Computed values

We ran PET-MAD-S 1.6 (machine-learned potential) on V7AlN2 (space group Fm-3m) and found that its volume is 12.0 Å³ per atom. We ran hybrid DFT (HSE06) on CaMg3Hf4Co6 (space group Pm) (remark: doubtful: the average over energy may be far from the value at the Fermi level itself, and can even change the other way) and found that its D(E) averaged from about 0.4 eV below to about 0.4 eV above E_F is 0.491 states/eV per atom. We ran DFT (PBEsol) on Ga5N3PAs (space group Imm2) and found that its volume is 14.8 Å³ per atom. When Ni2CoTaO6 (space group R3, rhombohedral) is calculated with OFR2 (remark: doubtful: it includes the strain energy of another functional's geometry), the formation energy is -1.61 eV per atom. We ran DFT (PBEsol) on CsLaCdCl6 (space group P312) and found that its conduction-band effective mass is 0.79 m_0. We ran hybrid DFT (HSE06) on β-CuCNS (space group R3m, rhombohedral) and found that its calculated band gap E_g is 3.55 eV. In experiments on it, the optical gap is 3.6 eV (β, p-type, absorption edge at 345 nm, diffuse reflectance). When Mn4Pt4Ni (space group I4/mmm, tetragonal) is calculated with hybrid DFT (HSE06) (remark: not the ground state; doubtful: it includes the strain energy of another functional's geometry), the formation energy is -0.42 eV per atom. When Ta2Ir5Co (space group Amm2, orthorhombic) (under biaxial strain of -0.5% in the (001) plane) is calculated with DFT (r2SCAN), the lattice constant a is 4.395 Å, the b lattice parameter is 5.483 Å, the unit cell dimension c is 9.537 Å, the ρ_calc is 19.97 g cm⁻³, the ⟨d_NN⟩ is 2.682 Å and the shortest Co–neighbor distance in the first coordination shell is 2.669 Å. We ran DFT (PBEsol) on TiMn2B4 (space group Immm) and found that its calculated band gap E_g is 0.00 eV. When CsAgC2 (space group P42/mmc) is calculated with DFT (LDA) (remark: doubtful: it relaxed to a cell whose proportions differ from the given one's by over 8%), the volume is 27.2 Å³ per atom. When ScCoBC (space group Pmc21, orthorhombic) is calculated with DFT (LDA), the D(E) averaged from about 0.4 eV below to about 0.4 eV above E_F is 0.617 states/eV per atom. We ran PET-OMat-S (machine-learned potential) on Hg6S5Se (space group P31m) and found that its formation energy is -0.13 eV per atom. When Hf2RuPdP2 (space group Ama2) is calculated with DFT (PBEsol), the hole effective mass (harmonic mean over directions) is 0.530 m_0 and the energy relative to the I-42d ordering is 5.082 meV per atom. When AuCuBrI (space group P3m1, trigonal) is calculated with PET-OMat-S (machine-learned potential), the volume is 28.9 Å³ per atom. We ran SOGGA on imiterite (Ag2HgS2) and found that its formation energy is -0.08 eV per atom. When Sc4ZrN5 (space group I4/m, tetragonal) (same cell size and shape as Y4ZrN5) is calculated with PET-OMAD-S (machine-learned potential), the bulk elastic modulus is 107 GPa. When iron(II) oxide (space group P63/mmc, hexagonal) (parallel spins) is calculated with DFT (LDA), the D(E) averaged from about 0.4 eV below to about 0.4 eV above E_F is 0.742 states/eV per atom, the spin polarization near E_F is -63.05 % and the highest spin magnetic moment among all atomic sites is 3.443 μ_B. Experiment gives FeO (Fm-3m) an ordered moment of 4.03 μB (for Fe, for the composition Fe₀.₉₉O, at 8 K, by neutron diffraction, on a powder). When NaCaClBr2 (space group Cmcm) is calculated with DFT (PBEsol), the bulk elastic modulus is 23 GPa. We ran DFT (r2SCAN) on ordered Fe3Sn0.5Si0.5 (space group P4/mmm, tetragonal) (+2.4% strain applied along the [110] axis) and found that its D(E) averaged from about 0.2 eV below to about 0.2 eV above E_F is 0.715 states/eV per atom, its spin polarization near E_F is -48.23 % and its highest spin magnetic moment among all atomic sites is 2.733 μ_B. We ran DFT (r2SCAN) on Fe8Pd3Pt2Ni3 (space group Amm2, orthorhombic) (remark: doubtful: it includes the strain energy of another functional's geometry) and found that its formation energy is -0.14 eV per atom. We ran DFT (r2SCAN) on Bi2TeO6 (space group Aea2, orthorhombic) (remark: doubtful: two programs disagree under PBEsol) and found that its calculated min. direct gap is 1.980 eV. When AlGaS2Te (space group P43, tetragonal) is calculated with DFT (PBEsol), the volume is 25.0 Å³ per atom. When SrCuMnGe2 (space group F222, orthorhombic) (ordered I-4m2 structure) is calculated with DFT (PBEsol), the D(E) averaged from about 0.4 eV below to about 0.4 eV above E_F is 0.501 states/eV per atom, the spin polarization near E_F is -2.27 % and the highest spin magnetic moment among all atomic sites is 3.154 μ_B. When RuNiAl2 (space group P4/mmm, tetragonal) is calculated with DFT (r2SCAN) (remark: without LO-TO splitting), the highest-frequency Γ mode without LO–TO splitting is 392 cm-1.